Simulation summary

With PBEsol, we obtain for Cd3SeTe2 (space group I-4m2) (-3.6% uniaxial strain along [100], other dimensions held) a computed E<sub>gap</sub> of 0.41 eV.

With PBEsol, we obtain for WTi<sub>2</sub>VO<sub>8</sub> (space group C222, #21) (+1.2% strain applied along the [010] axis) a longest center-to-vertex distance in the V coordination polyhedron of 2.002 Å and a ⟨ε<sub>⊥</sub>⟩ of -0.249 %.

With LDA, we obtain for InGaO3 (space group P63/mmc) a mean atomic volume of 11.4 Å³/atom. In experiments on it, the volume is 11.42 Å³/atom (diffraction).

With r2SCAN, we obtain for Fe<sub>5</sub>Co<sub>2</sub>Pt<sub>2</sub>Ni (space group P4/mmm, #123) (-1% strain applied along the [110] axis) a total magnetic moment per atom of 1.95 μB per atom.

With PBE+D3(BJ), we obtain for Sn2PtSe6 (space group P-3m1) (-2.4% uniaxial strain along [11-20]) a unit cell dimension a of 3.812 Å, a unit-cell edge length c of 16.91 Å, a ρ<sub>calc</sub> of 7.181 g/cm³, a mean distance to the closest neighbouring atom of 2.646 Å, a smallest first-neighbour distance of tin of 2.706 Å and a longest center-to-vertex distance in the Sn coordination polyhedron of 2.732 Å.

With PBEsol, we obtain for Ruddlesden-Popper Sr2TiO4 (space group I4/mmm) a mean atomic volume of 13.4 Å³/atom. Experiment gives Sr2TiO4 (I4/mmm) a volume of 13.58 Å³/atom (diffraction).

With HSE06@PBE, we obtain for CdZnSn<sub>2</sub>O<sub>6</sub> (space group R3, #146) (sheared by +2.25% between the [1-100] and [0001] axes) a computed E<sub>gap</sub> of 2.99 eV.

With PBEsol, we obtain for NaSbF<sub>6</sub> (space group Fm-3m, #225) ([110] axis strained by +1.6%, remaining dimensions unchanged) an average electron effective mass of 0.92 mₑ.

With rev-vdW-DF2, we obtain for PbSn<sub>3</sub>O<sub>4</sub> (space group Cm, #8) (at 2 GPa) a longest center-to-vertex distance in the Sn coordination polyhedron of 2.462 Å and a relative change in volume ΔV/V<sub>0</sub> of -5.966 %.

Calculations on Sc<sub>6</sub>CdB<sub>2</sub>Sb (space group P4/mmm, #123) with PBE (remark: doubtful: it includes the strain energy of another functional's geometry) yield an enthalpy of formation of -0.48 eV atom⁻¹.

Calculations on CoPdNi2Si8 (space group Cm) (-0.8% biaxial strain in the (010) plane) with PBEsol yield a mean atomic volume of 13.4 Å³/atom.

With PBEsol, we obtain for KBiF₄ (space group R3̄m) a wavenumber of the lowest-lying optical phonon at the Brillouin zone centre (negative if imaginary) of 69.19 cm^-1.

With PET-MAD-S 1.6 (machine-learned potential), we obtain for Cr<sub>3</sub>C<sub>2</sub>N (space group P-62m, #189) (-0.8% (0001) biaxial strain) an E<sub>strain</sub> of 1.698 meV per atom and an average in-plane stress (tensile positive) of -4.234 GPa.

Calculations on ordered In<sub>0.25</sub>Ga<sub>0.75</sub>N (space group Pm, #6) with HSE06@PBE yield a computed minimum direct energy gap of 1.933 eV. In experiments on In0.25Ga0.75N (alloy, P63mc), the band gap is 2.55 eV (film, 105 nm, 295 K, optical transmission).

Calculations on LiCl (space group P6<sub>3</sub>mc, #186) (-0.8% (0001) biaxial strain) with HSE06@PBE yield a computed minimum direct energy gap of 7.368 eV. Measurements on unstrained LiCl (rock-salt, Fm-3m) find a band gap of 9.5 eV (approximate).

With r2SCAN, we obtain for anti-Ruddlesden-Popper Ca<sub>4</sub>Sb<sub>2</sub>O (space group I4/mmm, #139) (-1% (001) biaxial strain) (remark: without LO-TO splitting) an ω<sub>max</sub>(Γ) of 373 cm^-1.